We ran RPBE on a (11-20)-oriented surface of rhombohedral ordered Ga0.5Al0.5P (space group R3m) (film 5.8 angstroms in thickness) (remark: doubtful: it includes the strain energy of another functional's geometry) and found that its surface energy is 0.75 J/m².

We ran PBEsol on a (10-10)-oriented surface of indium nitride InN (film 12.3 angstroms in thickness) and found that its ionization energy is 5.16 eV.

We ran PBEsol on a (100)-oriented surface of tetragonal cobalt antimonide Co2Sb (space group P4/nmm) (film 3.7 angstroms in thickness) and found that its density of states within about 0.2 eV of the Fermi level is 1.118 states/eV per atom, its spin polarisation near the Fermi level is -67.17 % and its largest spin moment on one atom is 1.653 μB.

When monoclinic Sc-Ta-Nb-Re compound ScTa2NbRe2 (space group Cm) is calculated with RPBE, the density of states within about 0.4 eV of the Fermi level is 0.504 states/eV per atom.

We ran r²SCAN on a substitutional zirconium impurity at the bismuth site (site 2 of 2) in a sheet of Bi2InSbS2Te4 (sublattice concentration 1/4) (remark: doubtful: the run may have ended in a false, metastable or unconverged electronic or spin state) and found that its work function is 4.76 eV.

We ran PBE on tetragonal Mn-Fe-Ni compound MnFeNi (space group I4mm) and found that its density of states within about 0.4 eV of the Fermi level is 1.181 states/eV per atom and its largest spin moment on one atom is 2.172 μB.

We ran PBEsol on a (110)-oriented surface of monoclinic ruthenium cobalt silicide RuCoSi4 (space group C2/m) (film 10.7 angstroms in thickness) and found that its density of states within about 0.2 eV of the Fermi level is 0.410 states/eV per atom.

When a (10-10)-oriented surface of hexagonal-diamond Ge (film thickness: 6.9 Å, termination: H) is calculated with HSE06, the calculated smallest direct gap is 1.624 eV.

We ran PBE on a (11-20)-oriented surface of rhombohedral BiAlO3 (space group R3c) (film 8.1 angstroms in thickness) and found that its surface energy is 0.96 J/m².

When a substitutional arsenic impurity at the selenium site (site 1 of 4) in orthorhombic niobium tungsten molybdenum selenide NbWMo2Se8 (space group Pmm2) (sublattice concentration 1/16) is calculated with r2SCAN+D3(BJ), the substitution energy is 1.70 eV.

When monoclinic ordered Ge0.375Sn0.625 (space group Cm) is calculated with PET-MAD-S 1.6 (machine-learned potential), the formation energy is 0.15 eV per atom.

When a neutral Fe vacancy in FeI2 (space group P-3m1) (24-atom cell, I-rich) is calculated with rev-vdW-DF2, the formation energy is -1.17 eV.

We ran revPBE on tetragonal strontium zirconium ruthenium oxide Sr2ZrRuO6 (space group I4/m) and found that its density of states within about 0.4 eV of the Fermi level is 0.286 states/eV per atom, its spin polarisation near the Fermi level is -73.59 % and its largest spin moment on one atom is 1.372 μB.

We ran PBE0@PBE on a (110)-oriented surface of gallium antimonide GaSb (film 17.1 angstroms in thickness) and found that its calculated band gap is 1.65 eV. Experimentally, bulk GaSb (F-43m) has a band gap of 0.67 eV (298 K).

When rhombohedral SnBiSbTe4 (space group R3m) is calculated with r2SCAN+rVV10 (remark: doubtful: it includes the strain energy of another functional's geometry), the formation energy is -0.22 eV per atom.

We ran PBEsol on the (001) surface of FeGa3 (space group P42/mnm) (13.0 Å film) and found that its work function is 4.55 eV.

We ran PBEsol on a substitutional silicon impurity at the aluminum site (site 1 of 4) in monoclinic Cu-Al compound CuAl7 (space group C2/m) (sublattice concentration 1/21) and found that its density of states within about 0.4 eV of the Fermi level is 0.366 states/eV per atom.

When Sn3PbS4 (space group Pm-3m) is calculated with MACE-MPA-0 (machine-learned potential), the volume is 25.6 Å³ per atom.

We ran PBEsol on a substitutional cadmium impurity at the silver site in cubic Mg-Ag-Zn compound Mg2AgZn (space group Fm-3m) (sublattice concentration 1/8) and found that its density of states within about 0.4 eV of the Fermi level is 0.307 states/eV per atom.

When a two-dimensional crystal of orthorhombic GeSe (3-layer slab) is calculated with HSE06@PBE, the electron affinity is 3.43 eV. As measured, GeSe (Pnma) has an electron affinity of 4.27 eV (ionisation energy less the band gap).

We ran AM05 on SiGe7 (space group R3) (remark: doubtful: it includes the strain energy of another functional's geometry) and found that its energy of mixing from Ge and Si in the R-3 structure is 7.640 meV/atom.

When a substitutional oxygen impurity at the nitrogen site (next to 1 Ge and 2 Si) in tetragonal ordered Ge0.5Si2.5N4 (space group I-4) (sublattice concentration 1/16) is calculated with PBEsol, the calculated widest gap near the Fermi level is 1.656 eV and the calculated gap between filled and empty levels is 0.090 eV.

When orthorhombic Au-Cu-Sn compound Au2CuSn3 (space group Cmc21) is calculated with LDA, the density of states within about 0.4 eV of the Fermi level is 0.352 states/eV per atom.

We ran PBE on neutral antisite magnesium on the tin sublattice in ilmenite MgSnO3 (cell size N_atoms = 40) and found that its net spin moment of the cell is 2 μB and its largest spin moment on one atom is 0.241 μB.